zirconium germanate (ZrGeO4) in Cmmm, #65, -1.5% uniaxial strain parallel to [100] by r2SCAN meta-GGA => volume 11.1 Å³/atom; vs expt.: unstrained ZrGeO4 (I41/a): volume 10.41 Å³/atom (diffraction)
BiSb3S4Br4 in P1, #1 by PET-OMAD-S+D3(BJ) (machine-learned potential) => formation enthalpy -0.67 eV per atom
In2S2Te in R3m, #160 by r2SCAN+rVV10 (remark: without LO-TO splitting) => highest-frequency Γ mode without LO–TO splitting 266 cm^-1
ordered CdS0.25Se0.5Te0.25 in C2/m, #12 by DFT (PBEsol) => volume 22.8 Å³/atom
Cu3Pt in Pmm2 by MS-PBEl => volume 12.5 Å³/atom
LaYGeSe in R3m by HISS => mean density of states in a window of roughly ±0.2 eV centred on E_F 0.103 states/eV per atom
YPSe4 in P-1 by DFT-LDA (remark: doubtful: it includes the strain energy of another functional's geometry) => formation enthalpy -0.80 eV per atom
KNaCdSn in F-43m by PET-OMat-S (machine-learned potential) => speed of sound (longitudinal, polycrystalline) 2.630 km/s, polycrystalline shear wave velocity 1.277 km/s, Debye temperature from elastic wave velocities 140.1 K